Simulation summary

Calculations on the neutral point defect $\mathrm{Se_{W}}$ (site 1 of 2) in TaW$_2$MoSe$_8$ (space group Pmm2) (supercell size: 24 atoms) with PBE+D3(BJ) yield an average outward displacement of the defect's nearest neighbors of 0.119 Å and a largest displacement magnitude among host-lattice atoms of 0.151 Å.
Calculations on a neutral Sb interstitial in half-Heusler ScNiSb (space group F-43m) (24-atom cell, from the pure elements) with GGA-PBEsol yield a defect formation energy of 5.24 eV.
Calculations on a (001)-oriented orthorhombic cadmium metastannate surface (11.1 Å thick film) with r2SCAN+D3(BJ) yield an IP of 6.89 eV.
Calculations on SnCrO$_4$ (space group Cmmm) with MACE-MPA-0 (machine-learned potential) yield a mean atomic volume of 11.3 Å³ per atom.
Experiment gives RbTaO3 (C2/m) a = 9.589, b = 8.505, c = 8.135 Å (X-ray diffraction, on the paper's own axes). Calculations on monoclinic rubidium tantalate with GGA-PBEsol yield a cell length a of 9.609 Å, a cell parameter along the b axis of 8.515 Å, a unit-cell parameter c of 8.121 Å and a conventional-cell β of 95.09 °.
With r2SCAN meta-GGA, we obtain for ordered Mg$_{0.5}$Cd$_{0.5}$ZnSiO$_4$ (space group C2) (remark: doubtful: it includes the strain energy of another functional's geometry) a heat of formation of -2.39 eV per atom.
Calculations on the point defect $\mathrm{Ge_{In}}$ (site 2 of 3) in a sheet of In$_5$GaS$_6$ (1 out of 15) with r2SCAN meta-GGA (remark: doubtful) yield a total magnetization of the cell of 0.500 μB and a largest atomic spin magnetic moment of 0.072 μB.
Calculations on a film with its surfaces parallel to the (001) planes of molybdenum disilicide (MoSi$_2$) (roughly 8 Å in thickness, outermost Si sites occupied by Al) with GGA-PBEsol (remark: doubtful) yield a near-Fermi-level density of states (DOS, window half-width ≈ 0.2 eV) of 0.727 states/eV per atom.